Formula & Symmetry & Case & Functional & Remark & Result & measured \\
\hline
ordered In$_{0.5}$Ga$_{0.5}$S$_{0.5}$Se$_{0.5}$ & P3m1 & biaxial ε$_{∥}$ = +3.6%, (0001) plane & GW (G0W0 from PBE) & - & computed band gap 0.00 eV & - \\
ordered Cd$_{0.25}$Zn$_{0.5}$Hg$_{0.25}$Se$_{0.5}$Te$_{0.5}$ & Cmm2 & - & r²SCAN & - & hole eff. mass (directional harmonic avg.) 0.148 m_0 & - \\
BAs & P6$_{3}$/mmc & - & rev-vdW-DF2 & - & mean atomic volume 18.2 Å3/atom & BAs (F-43m): volume 13.63 Å³/atom (diffraction) \\
Ta$_{2}$O$_{5}$ (tantalum oxide) & Pmmn & +3% [001] uniaxial strain, lateral dimensions fixed & GLLB-SC & - & electron band mass 0.67 m_0 & - \\
SrNb$_{2}$O$_{6}$ (strontium niobium oxide) & P4/mmm & biaxial ε$_{∥}$ = +2.25%, (001) plane & PBEsol & - & frequency of the lowest Γ-point optical mode (negative values denote imaginary frequencies) -230.6 cm⁻¹; one-third of the trace of the high-frequency dielectric tensor 6.238; directionally averaged long-wavelength refractive index 2.498; birefringence n$_{∥}$ − n$_{⊥}$ relative to the optic axis -0.023 & - \\
HfCo2 & Fd-3m & at 3 GPa & PBE & without LO-TO splitting & ω$_{max}$(Γ) 327 cm⁻¹ & - \\
ordered Ge$_{0.25}$Si$_{0.75}$O$_{2}$ & C2 & +1.2% strain applied along the [010] axis & PBEsol & - & maximum first-shell bond length around oxygen 1.743 angstrom; average lateral strain 0.003 % & - \\
InNO$_{4}$ & P3$_{2}$21 & - & SevenNet-l3i5 (machine-learned potential) & - & E$_{form}$ -0.47 eV per atom & - \\
gamma-CuBr & - & biaxial ε$_{∥}$ = +1%, (001) plane & PBEsol & without LO-TO splitting & ω$_{max}$(Γ) 144 cm⁻¹ & unstrained CuBr (F-43m): highest zone-centre phonon 138 cm⁻¹ (single crystal, 80 K, Raman) \\
Pb2MgSe2Te & P-3m1 & +2.4% uniaxial strain along [0001] & vdW-DF-C09 & - & computed band gap 0.37 eV & - \\
Pb$_{2}$TiSnO$_{6}$ (lead titanium tin oxide) & Pmm2 & - & LDA & without LO-TO splitting & ω$_{max}$(Γ) 719 cm⁻¹ & - \\
cubic TiO$_{2}$ & Fm-3m & - & PBE & - & VRH Poisson's ratio 0.350 & TiO2 (P42/mnm): Poisson's ratio 0.28 (296 K, purity 99.6%, sample density 4.01 g/cm3) \\